Computed values

| formula | symmetry | case | theory | remark | result | measured |
|---|---|---|---|---|---|---|
| Sc2AlN3 | I4/mmm | (1 1 0) facet, 11.0 Å thick film | rev-vdW-DF2 | - | ionization potential (IP) 3.92 eV | - |
| Al3Ni | Pm-3m | (1 1 1) facet, 8.9 Å thick film | EAM (force field) | - | surface formation energy 1.26 J/m2 | - |
| TiW | P21/m | neutral N at an interstitial site, 32-site supercell, μ_Ti at the Ti-rich limit | PBEsol | - | formation energy E_f -2.79 eV | - |
| SrZrO3 | Pnma | (100) surface, 8.7 Å film | PBEsol | - | surface formation energy 1.26 J/m2 | - |
| 6H-PbI2 | - | - | PBE+D3(BJ) | - | a 4.555 Å; lattice parameter c 20.99 Å; calculated density 6.088 g cm⁻³; average nearest-neighbor distance 3.239 Å; mean interlayer spacing ⟨d⟩ 6.998 Å | a = 4.557 Å (10-layer polytype, X-ray diffraction); PbI2 (P-3m1): density 6.2 g/cm³ (300 K) |
| TaNbW2S4Se4 | P-6m2 | - | GFN1-xTB (tight binding) | - | V/N 17.4 Å³ per atom | - |
| LiSrAl3P4 | P-43m | - | PBE | doubtful: it includes the strain energy of another functional's geometry | formation energy per atom -0.57 eV/atom | - |
| CoNiGeSi | Pmc21 | - | SevenNet-l3i5 (machine-learned potential) | doubtful: it relaxed to a cell whose proportions differ from the given one's by over 8% | K0 152 GPa | - |
| Si5C | C2/m | Si-site As (site 1 of 5), on 1 of 20 sublattice sites | r2SCAN | - | N(E) within ~0.4 eV of EF 0.126 states/eV per atom | - |
| ordered Sn0.5Si0.5O2 | Cmmm | (0 1 0) facet, 12.9 Å thick film | PBEsol | - | average nearest-neighbor distance 1.847 Å; separation of the film's two opposite outermost atomic planes 12.11 Å; min. internuclear distance 1.746 Å | - |
| Pd7Ga3 | C2/m | (0 1 0) facet, 4.1 Å thick film | r2SCAN | doubtful: it includes the strain energy of another functional's geometry | surface formation energy 1.53 J/m2 | - |
| ordered ZnTe0.75S0.25 | P-43m | - | PBE | - | calculated energy band gap 0.95 eV | - |